r2SCANh gives ordered Hf0.5Ti0.5O2 in P2/c, #13 a calculated smallest direct gap of 4.67 eV, a density ρ of 7.32 g/cm^3 and an energy relative to competing phases of 19 meV atom⁻¹. Measurements on Hf0.5Ti0.5O2 (Pbcn) find a density of 7.21 g/cm³. DFT-HSE06 predicts that RbBiSe2 in R-3m, #166 has a calculated smallest direct gap of 2.12 eV. DFT-HSE06 gives Ag2PtBr4 in Cmce, #64 a calculated smallest direct gap of 2.53 eV. HSEsol gives SrCuScS3 in Cmcm, #63 a calculated smallest direct gap of 2.06 eV, a density ρ of 4.17 g/cm^3 and an energy relative to competing phases of -44 meV atom⁻¹. DFT-HSE06 gives CuBr2 in C2/c a calculated smallest direct gap of 0.61 eV. DFT-HSE06 gives KSr2SbI2 in P-3m1, #164 a calculated smallest direct gap of 2.00 eV. DFT-HSE06 gives hexagonal Al4SiC4 a calculated smallest direct gap of 2.23 eV. As measured, it has a smallest direct gap of 3.2 eV (hexagonal wurtzite-type Al4SiC4, phase modulated spectroscopic ellipsometry). DFT-HSE06 predicts that InIr2NbS6 in R3, #146 has a calculated smallest direct gap of 1.17 eV. DFT-HSE06 gives Y2GeI2 in R-3m a calculated smallest direct gap of 1.02 eV. r2SCANh gives BaBeGe2S6 in C2 a calculated smallest direct gap of 3.59 eV, a density ρ of 3.01 g/cm^3 and an energy relative to competing phases of 94 meV atom⁻¹. DFT-HSE06 predicts that Hg2PtI6 in P-1, #2 has a calculated smallest direct gap of 2.37 eV. DFT-HSE06 gives YCuSe2 in P3m1 a calculated smallest direct gap of 2.54 eV, a density ρ of 5.49 g/cm^3 and an energy relative to competing phases of 8 meV atom⁻¹. When YCuSe2 (trigonal, P-3) is measured, the density is 5.57 g/cm³ (X-ray). DFT-HSE06 predicts that Na3Mg2Cd4P5 in R-3m, #166 has a calculated smallest direct gap of 1.09 eV. r2SCAN+D4 predicts that Te2S3Br2 in C2, #5 has a calculated smallest direct gap of 1.44 eV. r2SCAN+rVV10 gives PtIn2Br6 in Fm-3m, #225 a calculated smallest direct gap of 0.77 eV. DFT-HSE06 predicts that ordered CaTe0.5Se0.5 in R-3m, #166 has a calculated smallest direct gap of 3.31 eV.